Crystal	Space group	Case	experiment	Functional	Remark	Volume [Å³ per atom]
4H-zinc sulphide	-	(0001) plane strained biaxially by +1.5%	unstrained ZnS (4-layer polytype, P63mc): volume 19.81 Å³/atom (diffraction)	PET-MAD-S 1.6 (machine-learned potential)	-	20
Hf2Au3Al3	Amm2	-	-	SevenNet-0 (machine-learned potential)	-	18
Ba2Hf2P3F3	P-6m2	-	-	GGA-PBE	-	24
ordered Al0.5Ga0.5P	P-4m2	-	-	LDA	-	20
MnCo3PbGa3	R3	(0001) plane strained biaxially by -1%	-	GGA-PBEsol	-	14
Li2BiPF12	P-1	-	-	PET-MAD-S 1.6 (machine-learned potential)	-	12
CaZn2Te3	P3m1	at 2 GPa	-	PET-MAD-S 1.6 (machine-learned potential)	-	31
ordered InSe0.5S0.5	P3m1	-	-	PET-MAD-S 1.6+D3(BJ) (machine-learned potential)	-	28
2H-BaMnO3	P63/mmc	-	volume 13.54 Å³/atom (diffraction)	GGA-PBE	not the ground state	14
CGeSi4	Imm2	ε_[100] = +3%, uniaxial	-	SevenNet-l3i5 (machine-learned potential)	doubtful: it relaxed to a cell whose proportions differ from the given one's by over 8%	17
galena (lead(II) sulfide)	Fm-3m	ε_[110] = +3%, uniaxial	unstrained PbS (Fm-3m): volume 26.06 Å³/atom (250 K, diffraction)	PET-OMAD-S (machine-learned potential)	-	26
EuPbTe2	R-3m	-	-	PET-OMat-S (machine-learned potential)	-	36
ZrO2	Pca21	+1% biaxial strain in the (001) plane	unstrained ZrO2 (Pca21): volume 11.28 Å³/atom (diffraction)	rigid-ion Morse (force field)	-	12
lonsdaleite (C)	P63/mmc	+2% biaxial strain in the (0001) plane	unstrained C (P63/mmc): volume 5.56 Å³/atom (diffraction)	LCBOP (force field)	-	6
CdIn4As4S	R3m	-	-	r²SCAN	-	28
Ti4IrNi3Si4	Pm	-	-	MACE-MPA-0 (machine-learned potential)	-	14
Na2TiMoO6	R3	(0001) plane strained biaxially by -3%	-	LDA	-	10
Ni	Im-3m	-	Ni (Fm-3m): volume 10.94 Å³/atom (diffraction)	GGA-PBEsol	-	10
Al2NAs	P3m1	-	-	PBE+D3(BJ)	doubtful: it relaxed to a cell whose proportions differ from the given one's by over 8%	14
Ga3Al2BN6	Cm	-	-	SevenNet-0 (machine-learned potential)	-	10
ordered SrHf0.5Ti0.5O3	P4/mmm	-	-	RPBE	-	14
ordered CdS0.5Se0.5	P-4m2	-	-	MACE-MPA-0 (machine-learned potential)	-	28
ordered Ga0.5In0.5N	R-3m	(0001) plane strained biaxially by -1.2%	-	GGA-PBEsol	-	11
TiSiO4	Cmmm	-	-	rigid-ion Morse (force field)	-	9
Ce2Pt2CdPb	Cm	-	-	MACE-MPA-0 (machine-learned potential)	-	25
TaVS5	Pm	at 0.5 GPa	-	GGA-PBE	-	22
GaGe2SbTe5	P3m1	-	-	rev-vdW-DF2	-	28
LiBiCr4O8	I-4m2	+3.6% uniaxial strain along [100]	-	SevenNet-l3i5 (machine-learned potential)	-	12
CsKHCl	P4mm	-1.2% uniaxial strain along [001]	-	GGA-PBEsol	-	33
Hf3GeO8	Pmm2	-	-	GGA-PBE	-	11
ordered Mg0.5Cd0.5	Fd-3m	-	Mg0.5Cd0.5 (Pmma): volume 21.31 Å³/atom (diffraction)	GGA-PBEsol	-	21
ordered CoGe0.25Si0.75	P2_1	-	-	GGA-PBEsol	-	12